Formula & Method & a [angstrom] & c [angstrom] & measured \\
\hline
orthorhombic Sb₂Se₃ & r²SCAN & 12.438 & 11.764 & a = 11.781, b = 3.977, c = 11.631 Å (powder X-ray diffraction, on the paper's own axes) \\